Fe3O4 (F-43m): theory against experiment

Volume. Experiment gives 10.56 Å³/atom (diffraction). Calculations give 10.59 Å³/atom with DFT (r2SCAN), 11.23 Å³/atom with PET-OMat-S (machine-learned potential), 10.83 Å³/atom with DFT-PBE and 10.29 Å³/atom with DFT-PBEsol.

Lattice constant a. In the lab it is 8.394 Å (diffraction). Calculations give 8.464 Å with DFT-PBE and 8.321 Å with DFT-PBEsol.